Simulation summary

- monoclinic GeSb(20-1) surface (C2/m): r2SCAN+rVV10 E_vac − E_VBM 4.67 eV
- trigonal AlGe2Te (P-3m1), carriers: both: HSE06 with spin-orbit coupling where it matters, at 300 K conduction-band DOS effective mass from HSE06 0.50 mₑ, HSE06 density-of-states hole mass mdh 0.39 mₑ
- monoclinic HfSnO4 (C2/c): r2SCAN meta-GGA V/N 11.3 Å³ per atom
- tetragonal BaSe3 (P-42_1m): HSE06 hybrid DFT computed smallest direct band-gap energy Eg,dir 1.99 eV [experiment: smallest direct gap 1.7 eV (powder, optical absorption edge)]
- La4Ni5C3 (Cmmm): a learned potential, on a structure that the potential relaxed and DFT didn't volume of the MLFF-optimized structure without DFT optimization 17.48 Å³ per atom, MLFF formation energy E_form of the MLFF-optimised structure without DFT re-optimisation -0.231 eV per atom, MLIP energy above competing phases (MLIP-relaxed structure, no DFT relaxation) 90 meV per atom
- orthorhombic ordered W0.5Mo0.5S4 (Amm2), carriers: holes: HSE06 with spin-orbit coupling where it matters, at 300 K HSE06 density-of-states hole mass mdh 1.36 mₑ
- tetragonal Al2WO6 (P4_2/mnm), temperature: 300: r2SCAN meta-GGA maximum directional lattice thermal conductivity at 300 K from the Boltzmann transport equation with r2SCAN 14.58 W m-1 K-1, average LTC at 300 K excluding isotope scattering, from r2SCAN Boltzmann transport calculations 14.14 W m-1 K-1, four-phonon contribution to the total scattering rate of heat-carrying phonons at 300 K (BTE, r2SCAN) 3.7 %, MFP below which phonons contribute 50% of κ_lat at 300 K (r²SCAN, BTE) 60.2 nm, lattice thermal conductivity along the a axis at 300 K from the Boltzmann transport equation with r2SCAN 14.58 W m-1 K-1, BTE-calculated b-direction phonon thermal conductivity κph at 300 K in r2SCAN 14.58 W m-1 K-1
- Ti4N3 (C2/m): r2SCAN meta-GGA magnetic moment per atom 0.00 μ_B/atom
- NaLi2CuH4 (I-42m): HSE06 hybrid DFT V/N 10.0 Å³ per atom
- zincblende AlAs (F-43m), temperature: 300: Boltzmann equation in the hybrid HSE06 HSE06 lattice thermal conductivity κ_lat at 300 K, averaged over x, y and z 97.9 W m-1 K-1, min. principal κL (300 K, BTE, HSE06) 97.91 W m-1 K-1, κph anisotropy ratio (max/min, 300 K, HSE06-BTE) 1.00, average phonon linewidth as a percentage of frequency at 300 K from a BTE calculation at the HSE06 level 0.25 %, off-diagonal fraction κOD/κL at 300 K from phonon Boltzmann transport at the HSE06 level 0.32 % [experiment: thermal conductivity 98 W/(m K) (300 K)]
- LuSe2 (P21/c): r2SCAN meta-GGA LSPR quality factor −ε′/ε″ (λ = 1064 nm) 0.00, R at 1064 nm 54 %, ΔR between polarizations at 1064 nm 44 points
- trigonal SnGe2Te3 (P3m1): r2SCAN+rVV10 rigidity modulus 16 GPa, Young's modulus E 41 GPa
- orthorhombic Be2GaGeON3 (Pmn2_1), temperature: 300, grain: 20: Boltzmann equation in PET-MAD, on a structure that the potential relaxed and DFT didn't direction-averaged κL for 20 nm grains at 300 K from the phonon BTE with an MLIP 2.66 W m-1 K-1
- rhombohedral Li3SnSb3Te6Se (R3): r2SCAN meta-GGA volumetric mass density 5.52 g/cm3, formation energy with respect to competing phases 44 meV per atom, cohesive energy (E_coh) 2.77 eV per atom
- BeRe2O8 (C2/m): vdW-DF3-opt2 magnetic moment per atom 0.00 μ_B/atom
- double perovskite Ca2AlTaO6: HSE06 hybrid DFT computed band gap Eg 5.88 eV
- cubic ScCoSb (F-43m): r2SCAN meta-GGA formation enthalpy -0.62 eV per atom
- tetragonal BaAu2Ge2 (I4/mmm): r2SCAN meta-GGA volumetric mass density 9.83 g/cm3, formation energy with respect to competing phases 14 meV per atom, cohesive energy (E_coh) 3.85 eV per atom, DOS at the Fermi level 0.35 per eV per atom
- rhombohedral MnGe5Te6Se (R3m): r2SCAN meta-GGA (remark: the magnetic order is undecided) magnetic moment per atom 0.00 μ_B/atom
- GeS (Cmc21): r2SCAN+D4 formation enthalpy -0.28 eV per atom [experiment: GeS (orthorhombic, Pnma): formation enthalpy -69 kJ/mol, or -0.358 eV/atom]
- Li4Be2As2S (P-3m1), Li on Be's site: the study of a defect (r2SCAN, against HSE06's band edges) ΔEf of the defect at midgap under optimal growth conditions for its formation -0.39 eV
- monoclinic Na2PdC4 (C2/m): HSE06, of the electrons alone, at long wavelengths birefringence δ 0.577, real part of the refractive index 2.004
- orthorhombic CdGeTe2 (Pnma): r2SCAN+rVV10 formation enthalpy -0.20 eV per atom
- orthorhombic Li2GeSe3 (Amm2): r2SCAN+rVV10 magnetic moment per atom 0.00 μ_B/atom
- orthorhombic La12Ni5Bi(100) surface (Immm), non-spin-polarized: r2SCAN meta-GGA surface energy σ 0.71 J m⁻²
- rhombohedral La6BiS7(21-31) surface (R3): r2SCAN meta-GGA surface energy σ 0.62 J m⁻²
- orthorhombic NdCrB4 (Pbam): DFT (PBEsol) (remark: 4f moments left out) maximum magnetic moment on an individual atom 0.84 μB, magnetization 0.00 T, unsigned degree of spin polarisation at EF 0.00 %, energy advantage of parallel spin alignment over the best alternative arrangement -26 meV per magnetic atom
- Ti3W2O12 (Pbcn): r2SCAN meta-GGA MFP below which phonons contribute 50% of κ_lat at 300 K (r²SCAN, BTE) 3.1 nm, four-phonon contribution to the total scattering rate of heat-carrying phonons at 300 K (BTE, r2SCAN) 26.8 %
- orthorhombic LiMnO4 (Cmcm): r2SCAN meta-GGA rigidity modulus 23 GPa, Young's modulus E 56 GPa
- monoclinic MgWO4 (C2/m): G0W0 from r2SCAN, before the exciton one-shot GW bandgap before subtracting the exciton binding energy 4.88 eV
- rhombohedral Sr2CaSn6N6 (R-3), carriers: holes: HSE06 hybrid DFT minimum effective mass of holes over all directions at the HSE06 level 0.24 mₑ, largest eigenvalue of the HSE06 hole effective mass tensor 1.74 mₑ, assured valence-band density of states effective mass at the HSE06 level 0.91 mₑ, hole Fermi surface complexity factor (HSE06) 2.6, assured HSE06 complexity factor for holes 2.4, min[E_VB1(k) − E_VB2(k)] for the top two valence bands near the VBM (HSE06) 0.22 eV
- monoclinic CaGa2O4 (P2_1/m): r2SCAN meta-GGA formation enthalpy -2.43 eV per atom